First-principles data

SrMnF6 (R-3m) by vdW-DF-C09 → largest local magnetic moment (spin contribution) 2.635 Bohr magnetons
hexagonal TiCu$_{2}$Al (P6$_{3}$/mmc, no. 194) by PBEsol → resistivity ρ at 300 K 28.5 uOhm cm
hexagonal Mo$_{3}$As$_{2}$P (P$\bar{6}$2c, no. 190) by PBEsol → formation energy -0.43 eV/atom
Mn3FeRh2 (P4/mmm) by SevenNet-0 (machine-learned potential) → C$_{44}$ 122.8 GPa, polycrystalline Poisson's ratio ν (Hill average) 0.324, longitudinal sound velocity v$_{l}$ (polycrystalline) 5.846 km s⁻¹, transverse acoustic velocity v$_{T}$ in polycrystalline form 2.982 km s⁻¹, elastic Debye temperature θ$_{D}$ 428.3 K
trigonal InGaN$_{2}$ (P3m1, no. 156), 3 GPa by vdW-DF-C09 → volume per atom 13.5 Å^3/atom
AuAlS2 (R-3m) by LAK (remark: doubtful: it includes the strain energy of another functional's geometry) → formation energy -0.93 eV/atom
alpha-PbO, uniaxial strain ∥ [100]: +1.6% by CAM-B3LYP → calculated direct band gap 5.933 eV; vs experiment: unstrained PbO (P4/nmm): smallest direct gap 2.84 eV (300 K, optical absorption)
monoclinic CaTaVO$_{6}$ (Cm, no. 8) by vdW-DF2 (remark: doubtful) → direction-averaged hole mass m$_{h}$ (harmonic mean) 2.813 mₑ
YScSbAsO8 (I-4m2) by TASK → calculated band-gap energy 4.22 eV
monoclinic HfPdSi (C2/m, no. 12) by LDA (remark: doubtful: it includes the strain energy of another functional's geometry) → formation energy -0.93 eV/atom
monoclinic Ba$_{3}$SiSe$_{3}$SO (Cm, no. 8) by LDA → volume per atom 28.0 Å^3/atom
cubic Rb$_{2}$LuAgCl$_{6}$ (Fm$\bar{3}$m, no. 225) by PBEsol → lowest q = 0 optical phonon frequency ν$_{opt}$ (minus sign if imaginary) -48.13 cm⁻¹
AgIrS2 (R3m) by r2SCAN → D$_{calc}$ 8.574 g cm⁻³, average nearest-neighbor distance ⟨d$_{NN}$⟩ 2.501 Å, a 3.566 Å, lattice parameter c 19.22 Å, average distance from the Ag site to its 16 nearest neighbors 3.329 Å
tetragonal BaAgN$_{2}$ (P4/mmm, no. 123) by SevenNet-l3i5 (machine-learned potential) → B$_{0}$ 64 GPa
tetragonal Sc$_{2}$Al$_{2}$BiSb (I4mm, no. 107) by PBEsol → density of electronic states g(E) within roughly 0.2 eV on either side of the Fermi level 0.431 states/eV per atom
monoclinic Zr$_{4}$S$_{5}$Se$_{3}$ (Pm, no. 6) by rVV10 → calculated band-gap energy 0.55 eV
orthorhombic Al$_{4}$GeHfO$_{10}$ (Amm2, no. 38), 10 GPa by PBEsol0+SOC → calculated band-gap energy 7.04 eV
LiScI4 (P2/m) by rVV10 → isotropic shear modulus μ (Hill approximation) 8.74 GPa, Young's modulus E in the Hill approximation 22.49 GPa, polycrystalline Poisson's ratio ν (Hill average) 0.286
tetragonal CdCo$_{3}$O$_{4}$ (P$\bar{4}$m2, no. 115) by PET-OMat-S (machine-learned potential) (remark: not the ground state) → B$_{0}$ 116 GPa
monoclinic Hg$_{3}$Ga$_{3}$Sb$_{2}$AsTe$_{3}$ (Cm, no. 8) by MACE-MPA-0 (machine-learned potential) → transverse acoustic velocity v$_{T}$ in polycrystalline form 1.645 km s⁻¹, elastic Debye temperature θ$_{D}$ 172.2 K
rhombohedral AuSn$_{2}$Sb (R$\bar{3}$m, no. 166) by r2SCAN → density of electronic states g(E) within roughly 0.2 eV on either side of the Fermi level 0.395 states/eV per atom, ⟨v$_{F}$⟩ 10.31 10⁵ m/s, orientationally averaged unscreened plasma frequency 7.578 eV, intraband plasma frequency ω$_{p}$ (E ∥ c) 7.762 eV, bulk resistivity × MFP, directional mean 11.14 10⁻¹⁶ Ω m², basal-plane ρλ 11.54 10⁻¹⁶ Ω m²
LaZrPt2Ge2 (P-3m1) by HSE06 → volume per atom 20.0 Å^3/atom
SrLaAgGe (F-43m) by LAK → formation energy -0.49 eV/atom
rhombohedral In$_{3}$GaSe$_{2}$S$_{2}$ (R3m, no. 160), uniaxial strain ∥ [11$\bar{2}$0]: -1.5% by r2SCAN+rVV10 → calculated direct band gap 1.192 eV
tetragonal NbIrCo$_{2}$ (P4/mmm, no. 123) by r2SCAN → basal-plane ρλ 11.76 10⁻¹⁶ Ω m², ρλ along the c-axis 9.642 10⁻¹⁶ Ω m²
Ga2H2IBr3 (P3m1) by optB88-vdW → volume per atom 21.2 Å^3/atom
monoclinic Pt$_{6}$CdAg$_{3}$ (Pm, no. 6), (010) in-plane biaxial strain of +1.5% by r2SCAN → lowest q = 0 optical phonon frequency ν$_{opt}$ (minus sign if imaginary) 31.43 cm⁻¹
orthorhombic C$_{4}$N$_{6}$ (Cmce, no. 64) by vdW-DF3-opt1 (remark: without LO-TO splitting) → highest phonon wavenumber at q = 0 (without LO–TO splitting) 2306 cm⁻¹
rhombohedral LiIrTe$_{2}$ (R$\bar{3}$m, no. 166) by r2SCAN → m$_{e}$* 0.47 mₑ
CuAu-ordered InGaP$_{2}$ by r2SCAN → D$_{calc}$ 4.469 g cm⁻³, average nearest-neighbor distance ⟨d$_{NN}$⟩ 2.426 Å, average distance from In to its 4 nearest neighbors 2.532 Å, average distance from Ga to its 4 nearest neighbors 2.390 Å
monoclinic TaNbGaB (Cm, no. 8) by PBEsol → calculated band-gap energy 0.00 eV
trigonal InAl$_{3}$B$_{2}$Sb$_{6}$ (P3m1, no. 156) by PBEsol → formation energy 0.24 eV/atom